Simulation summary

We ran HSE on a 2D form of CdGeCl$_6$ and found that its conduction band minimum below the vacuum level is 4.55 eV. We ran GGA-PBEsol on beta-tridymite SiO$_2$ (sheared by +4.5% between the [1$\bar{1}$00] and [11$\bar{2}$0] axes) and found that its strain energy per atom is 5.469 meV/atom and its σ$_{shear}$ is 2.277 GPa. When ordered Ga$_{0.625}$Al$_{0.375}$Te (space group P3m1) is calculated with PET-OMat-S+D3(BJ) (machine-learned potential), the second-order elastic constant C$_{44}$ is 9.87 GPa and the Hill-averaged Poisson ratio is 0.189. We ran r²SCAN on Sr3Hf2ZrO9 (space group P4/mmm) and found that its cell volume per atom is 14.0 A^3/atom. When Sc3GaAl2N6 (space group Cm) is calculated with MACE-MPA-0 (machine-learned potential), the arithmetic mean of the Voigt and Reuss shear moduli is 54.55 GPa, the E$_{VRH}$ is 145.1 GPa, the Hill-averaged Poisson ratio is 0.330, the polycrystalline longitudinal sound velocity is 7.549 km s⁻¹, the polycrystalline shear wave velocity is 3.805 km s⁻¹ and the θ$_D$^el is 546.1 K. When WHfC$_2$ (space group R$\bar{3}$m) is calculated with GGA-PBEsol, the computed electronic band gap is 0.00 eV. When PdIrGe$_2$ (space group Pmc2$_1$) is calculated with optB88-vdW, the DOS within ~0.2 eV of E$_F$ is 0.201 states/eV per atom. We ran MACE-MPA-0+D3(BJ) (machine-learned potential) on ordered Mg$_{0.5}$Cd$_{0.5}$S (space group P3m1) and found that its cell volume per atom is 23.8 A^3/atom. When Al$_2$GaN$_3$ (space group Cm) ((001) plane strained biaxially by +1%, remaining dimensions unchanged) is calculated with rev-vdW-DF2, the computed minimum direct band gap is 2.980 eV. Experimentally, Al2GaN3 (alloy, P63mc) has a band gap of 4.87 eV (film, optical transmittance and reflectance). When NiFeSi$_4$ (space group P4/mmm) is calculated with GGA-PBEsol, the DOS within ~0.2 eV of E$_F$ is 0.434 states/eV per atom, the arithmetic mean of the Voigt and Reuss shear moduli is 65.75 GPa, the E$_{VRH}$ is 176.2 GPa, the second-order elastic constant C$_{11}$ is 283.9 GPa, the second-order elastic constant C$_{12}$ is 107.2 GPa and the second-order elastic constant C$_{13}$ is 157.2 GPa. When GaCl$_2$ (space group Pnna) is calculated with GGA-PBEsol (remark: doubtful), the hole eff. mass (directional harmonic avg.) is 2.640 mₑ. When BiAgF$_4$ (space group R$\bar{3}$m) is calculated with DFT-LDA (remark: doubtful), the hole eff. mass (directional harmonic avg.) is 3.098 mₑ. When K3InCl6 (space group Fm-3m) (at 1.5 GPa) is calculated with DFT-LDA (remark: doubtful), the hole eff. mass (directional harmonic avg.) is 1.670 mₑ. We ran PET-OMat-S (machine-learned potential) on ordered Cd$_{0.5}$Zn$_{0.5}$Se$_{0.5}$Te$_{0.5}$ (space group R3m) (-2.4% (10$\bar{1}$0) biaxial strain) and found that its strain energy per atom is 8.265 meV/atom and its average in-plane stress (σ$_{xx}$ + σ$_{yy}$)/2 (tensile > 0) is -1.895 GPa. When ordered Ba$_{0.5}$Sr$_{0.5}$HfO$_3$ (space group Fm$\bar{3}$m) is calculated with GGA-PBEsol, the electron effective mass m* is 0.46 mₑ. We ran GGA-PBEsol on CsPbIClBr (space group Pmmm) and found that its distance from Cl to its farthest first-shell neighbor is 2.802 Å.